Benchmark for C10H11ClO2 (P-1)

Volume: calculated: r2SCAN+rVV10 9.15 Å³/atom | experiment: 10.12 Å³/atom (296 K, diffraction)